Calculated properties

Zn3Mg3GeO8 (C2/m) / DFT (PBEsol) / formation enthalpy -2.03 eV per atom
BiTl3Se4 (I4/mmm) / PET-MAD-S 1.6 (machine-learned potential) / formation enthalpy -0.40 eV per atom
InBPSb (P21/m) / DFT (LDA) / formation enthalpy 0.24 eV per atom
WNi3Cd2 (P4/mmm) / MS0 / formation enthalpy 0.11 eV per atom
RhZrHf2 (P4/mmm) / hybrid DFT (HSE06) (remark: doubtful: it includes the strain energy of another functional's geometry) / formation enthalpy -0.52 eV per atom
ZnPtNiMg (F-43m) / rMS-RPBEl (remark: doubtful: a missing or small moment may come from starting with too little spin, or none) / formation enthalpy -0.44 eV per atom
LuSb2O4Cl (P4/mmm) / MACE-MPA-0 (machine-learned potential) / formation enthalpy -2.22 eV per atom
RuTa2Zr (P4mm) / hybrid DFT (HSE06) / formation enthalpy -0.35 eV per atom
InCu2Mg3 (P4/mmm) / TM / formation enthalpy -0.04 eV per atom
Cs2SrH4 (I4/mmm) / DFT (PBEsol) / formation enthalpy -0.35 eV per atom
Ta2SiC (R-3m) / DFT (LDA) / formation enthalpy -0.45 eV per atom
CuAsS (P-3m1) / DFT (LDA) / formation enthalpy -0.20 eV per atom; vs measured: CuAsS (Pnma): formation enthalpy -64.11 kJ/mol (298 K, EMF with Cu+ solid electrolyte)